Calculated properties

Task: estimate the DFT (r2SCAN) result for RaSrS2 in R-3m.
Answer: cell parameter a 4.465 angstrom, unit-cell parameter c 22.05 angstrom, density 4.942 g/cm³, mean NN distance 3.123 angstrom and mean nearest-neighbour (NN) distance of sulfur for a coordination number of 6 3.169 angstrom

Q: What does DFT (r2SCAN) give for Ga4PSb3 in R3m?
A: The cell parameter a is 4.224 angstrom, the unit-cell parameter c is 41.38 angstrom, the density is 5.261 g/cm³ and the mean NN distance is 2.540 angstrom.

Q: What does DFT (r2SCAN) give for TaRu3B in Pm-3m, no. 221?
A: The cell parameter a is 4.042 angstrom, the density is 12.44 g/cm³ and the mean NN distance is 2.189 angstrom.

Task: estimate the DFT (r2SCAN) result for ordered Sn0.5Ge0.25Si0.25 in Pmm2, no. 25 (-2.25% uniaxial strain along [010]).
Answer: cell parameter a 4.248 angstrom, unit-cell edge length b 4.201 angstrom, unit-cell parameter c 6.166 angstrom, density 5.104 g/cm³, mean NN distance 2.548 angstrom and distance from tin to the closest atom in its first coordination shell 2.588 angstrom

As measured, unstrained HfO2 (tetragonal, P42/nmc) has a density of 10.01 g/cm³ (theoretical density).
Task: estimate the DFT (r2SCAN) result for t-hafnium oxide (-1.2% biaxial strain in the (001) plane).
Answer: cell parameter a 3.518 angstrom, unit-cell parameter c 5.202 angstrom, density 10.86 g/cm³, mean NN distance 2.038 angstrom, distance from oxygen to the closest atom in its first coordination shell 2.038 angstrom and longest center-to-vertex distance in the O coordination polyhedron 2.038 angstrom

Q: What does DFT (r2SCAN) give for MnRh2In in R-3m, no. 166?
A: The cell parameter a is 4.417 angstrom, the unit-cell parameter c is 10.84 angstrom, the density is 10.21 g/cm³ and the mean NN distance is 2.704 angstrom.

Task: estimate the DFT (PBEsol) result for CoNbO3 in R-3, no. 148.
Answer: cell parameter a 5.218 angstrom, unit-cell parameter c 13.41 angstrom, density 6.295 g/cm³ and mean NN distance 1.980 angstrom

Task: estimate the DFT (r2SCAN) result for Si2GeSn in Cm (-0.5% uniaxial strain along [010]).
Answer: cell parameter a 14.74 angstrom, unit-cell edge length b 4.061 angstrom, unit-cell parameter c 6.708 angstrom, density 4.120 g/cm³, mean NN distance 2.442 angstrom and distance from silicon to the closest atom in its first coordination shell 2.365 angstrom

As measured, BaO (Fm-3m) at ambient pressure has a density of 5.992 g/cm³. As measured, BaO (rock salt, Fm-3m) at ambient pressure has a = 5.53 Å.
Task: estimate the DFT (r2SCAN) result for B1 barium oxide (at 2 GPa).
Answer: cell parameter a 5.497 angstrom, density 6.132 g/cm³, mean NN distance 2.748 angstrom, distance from oxygen to the closest atom in its first coordination shell 2.748 angstrom, longest center-to-vertex distance in the O coordination polyhedron 2.748 angstrom and (V − V0)/V0 -2.450 %

Task: estimate the DFT (PBEsol) result for ordered Hg0.6Zn0.4Se in R3m, no. 160.
Answer: cell parameter a 4.182 angstrom, unit-cell parameter c 51.79 angstrom, density 7.158 g/cm³ and mean NN distance 2.537 angstrom

Q: What does r2SCAN+D3(BJ) give for Hf3PtSe8 in P-3m1, no. 164 (+0.8% biaxial strain in the (0001) plane)?
A: The cell parameter a is 3.767 angstrom, the unit-cell parameter c is 23.99 angstrom, the density is 7.673 g/cm³, the mean NN distance is 2.634 angstrom, the distance from platinum to the closest atom in its first coordination shell is 2.522 angstrom and the longest center-to-vertex distance in the Pt coordination polyhedron is 2.522 angstrom.

Task: estimate the DFT (PBEsol) result for Ba2Se3 in P-1, no. 2.
Answer: cell parameter a 5.092 angstrom, unit-cell edge length b 5.122 angstrom, unit-cell parameter c 6.617 angstrom, density 5.198 g/cm³, mean NN distance 2.894 angstrom and mean nearest-neighbour distance of Se 2.693 angstrom

Task: estimate the DFT (r2SCAN) result for ZrSnO4 in Cmmm, no. 65.
Answer: cell parameter a 6.804 angstrom, unit-cell edge length b 6.872 angstrom, unit-cell parameter c 3.223 angstrom, density 6.037 g/cm³ and mean NN distance 2.077 angstrom

Experiment gives SnS2 (P-3m1) a density of 4.5 g/cm³ (288 to 298 K).
Q: What does DFT (r2SCAN) give for tin disulfide in Pna2_1, no. 33?
A: The cell parameter a is 6.483 angstrom, the unit-cell edge length b is 8.341 angstrom, the unit-cell parameter c is 6.328 angstrom, the density is 3.549 g/cm³, the mean NN distance is 2.405 angstrom and the mean nearest-neighbour (NN) distance of tin for a coordination number of 4 is 2.411 angstrom.

Q: What does DFT (PBEsol) give for AuIn2Sn2Sb in R-3m, no. 166?
A: The cell parameter a is 5.377 angstrom, the unit-cell parameter c is 17.96 angstrom, the density is 8.705 g/cm³ and the mean NN distance is 2.877 angstrom.

Q: What does hybrid DFT (HSE06) give for CaAlGa3O7 in P1 (-1% uniaxial strain along [010])?
A: The cell parameter a is 5.584 angstrom, the unit-cell edge length b is 7.863 angstrom, the unit-cell parameter c is 7.994 angstrom, the density is 4.050 g/cm³, the mean NN distance is 1.834 angstrom and the distance from oxygen to the closest atom in its first coordination shell is 1.730 angstrom.

Q: What does DFT (r2SCAN) give for ordered Cs0.5Na0.5MgAs0.75P0.25 in I4mm, no. 107 (at 4 GPa)?
A: The cell parameter a is 6.124 angstrom, the unit-cell parameter c is 16.06 angstrom, the density is 3.665 g/cm³, the mean NN distance is 2.836 angstrom, the distance from sodium to the closest atom in its first coordination shell is 3.172 angstrom and the longest center-to-vertex distance in the Na coordination polyhedron is 3.223 angstrom.

Q: What does DFT (r2SCAN) give for AgCuZn2 in Pmm2, no. 25?
A: The cell parameter a is 2.846 angstrom, the unit-cell edge length b is 4.364 angstrom, the unit-cell parameter c is 4.535 angstrom, the density is 8.911 g/cm³ and the mean NN distance is 2.631 angstrom.

Task: estimate the DFT (r2SCAN) result for InMoO4F in C2/m, no. 12 (at 6 GPa).
Answer: cell parameter a 8.520 angstrom, unit-cell edge length b 6.997 angstrom, unit-cell parameter c 6.965 angstrom, density 4.957 g/cm³, mean NN distance 1.850 angstrom and distance from molybdenum to the closest atom in its first coordination shell 1.752 angstrom

Experiment gives unstrained PtSn (NiAs type, P63/mmc) a = 4.11 Å. Experiment gives unstrained PtSn (niggliite, nickeline group, P63/mmc) a density of 13.18 g/cm³.
Q: What does DFT (r2SCAN) give for niggliite (PtSn) (+0.75% biaxial strain in the (0001) plane)?
A: The cell parameter a is 4.167 angstrom, the unit-cell parameter c is 5.455 angstrom, the density is 12.71 g/cm³, the mean NN distance is 2.746 angstrom, the distance from platinum to the closest atom in its first coordination shell is 2.727 angstrom and the longest center-to-vertex distance in the Pt coordination polyhedron is 2.765 angstrom.

Experimentally, unstrained ZnO (P63mc) has a = 3.25, c = 5.206 Å. Experimentally, unstrained ZnO (zincite, P63mc) has a density of 5.6 g/cm³.
Task: estimate the DFT (r2SCAN) result for zincite (zinc oxide) (-0.5% uniaxial strain along [1-100]).
Answer: cell parameter a 3.225 angstrom, unit-cell parameter c 5.218 angstrom, density 5.729 g/cm³, mean NN distance 1.969 angstrom, distance from zinc to the closest atom in its first coordination shell 1.969 angstrom and longest center-to-vertex distance in the Zn coordination polyhedron 1.977 angstrom

Q: What does HSE06+D3 give for CaClI in C2/m, no. 12 (+1.5% uniaxial strain along [001])?
A: The cell parameter a is 14.53 angstrom, the unit-cell edge length b is 4.321 angstrom, the unit-cell parameter c is 7.534 angstrom, the density is 3.099 g/cm³, the mean NN distance is 2.887 angstrom and the distance from calcium to the closest atom in its first coordination shell is 2.756 angstrom.

When unstrained TeO3 (R-3c) is measured, a = 4.908, c = 13.061 Å (diffraction) and the density is 5.07 g/cm³.
Task: estimate the DFT (r2SCAN) result for β-tellurium trioxide (-2% biaxial strain in the (0001) plane).
Answer: cell parameter a 4.837 angstrom, unit-cell parameter c 13.22 angstrom, density 6.529 g/cm³, mean NN distance 1.911 angstrom, distance from tellurium to the closest atom in its first coordination shell 1.911 angstrom and longest center-to-vertex distance in the Te coordination polyhedron 1.911 angstrom

Q: What does DFT (r2SCAN) give for BaAgO2 in Cmmm, no. 65?
A: The cell parameter a is 6.040 angstrom, the unit-cell edge length b is 6.043 angstrom, the unit-cell parameter c is 3.670 angstrom, the density is 6.872 g/cm³, the mean NN distance is 2.306 angstrom and the mean nearest-neighbour (NN) distance of silver for a coordination number of 4 is 2.136 angstrom.

Experimentally, CoPS (pyrite-type derivative, tetragonal) has a density of 5.08 g/cm³ (298 K, X-ray density).
Task: estimate the hybrid DFT (HSE06) result for cobalt phosphosulfide in Pmn2_1, no. 31.
Answer: cell parameter a 3.368 angstrom, unit-cell edge length b 4.418 angstrom, unit-cell parameter c 5.376 angstrom, density 5.064 g/cm³, mean NN distance 2.176 angstrom and distance from phosphorus to the closest atom in its first coordination shell 2.153 angstrom

Task: estimate the hybrid DFT (HSE06) result for BeCdSi2As4 in I-4, no. 82 (-2.25% uniaxial strain along [001]).
Answer: cell parameter a 5.632 angstrom, unit-cell parameter c 10.68 angstrom, density 4.679 g/cm³, mean NN distance 2.352 angstrom, distance from silicon to the closest atom in its first coordination shell 2.347 angstrom and longest center-to-vertex distance in the Si coordination polyhedron 2.380 angstrom

Task: estimate the DFT (r2SCAN) result for MgZn2O3 in I-4m2, no. 119 (at 8 GPa).
Answer: cell parameter a 3.191 angstrom, unit-cell parameter c 13.26 angstrom, density 4.995 g/cm³, mean NN distance 1.937 angstrom, distance from zinc to the closest atom in its first coordination shell 1.946 angstrom and longest center-to-vertex distance in the Zn coordination polyhedron 1.949 angstrom

Q: What does DFT (PBEsol) give for SrAuCuGe2 in I-4m2, no. 119 (+2.25% biaxial strain in the (001) plane)?
A: The cell parameter a is 4.437 angstrom, the unit-cell parameter c is 10.17 angstrom, the density is 8.185 g/cm³, the mean NN distance is 2.710 angstrom, the distance from strontium to the closest atom in its first coordination shell is 3.374 angstrom and the longest center-to-vertex distance in the Sr coordination polyhedron is 3.382 angstrom.

Q: What does DFT (r2SCAN) give for Tl2HSeBr in P21/m (+2.4% biaxial strain in the (001) plane)?
A: The cell parameter a is 6.754 angstrom, the unit-cell edge length b is 4.950 angstrom, the unit-cell parameter c is 9.233 angstrom, the density is 6.505 g/cm³, the mean NN distance is 2.458 angstrom and the distance from bromine to the closest atom in its first coordination shell is 3.144 angstrom.

Task: estimate the DFT (r2SCAN) result for In2SnS in I-42d, no. 122 (+0.75% biaxial strain in the (001) plane).
Answer: cell parameter a 6.281 angstrom, unit-cell parameter c 12.68 angstrom, density 5.051 g/cm³, mean NN distance 2.700 angstrom, distance from sulfur to the closest atom in its first coordination shell 2.670 angstrom and longest center-to-vertex distance in the S coordination polyhedron 2.670 angstrom

Q: What does hybrid DFT (HSE06) give for Ba2Sn3O8 in C2/m, no. 12 (+1.5% biaxial strain in the (001) plane)?
A: The cell parameter a is 12.79 angstrom, the unit-cell edge length b is 6.579 angstrom, the unit-cell parameter c is 5.412 angstrom, the density is 5.923 g/cm³, the mean NN distance is 2.134 angstrom and the distance from tin to the closest atom in its first coordination shell is 2.039 angstrom.

Q: What does DFT (r2SCAN) give for Na2CdTiO4 in I-4, no. 82?
A: The cell parameter a is 5.097 angstrom, the unit-cell parameter c is 9.226 angstrom, the density is 3.745 g/cm³, the mean NN distance is 1.990 angstrom and the mean nearest-neighbour (NN) distance of sodium for a coordination number of 4 is 2.308 angstrom.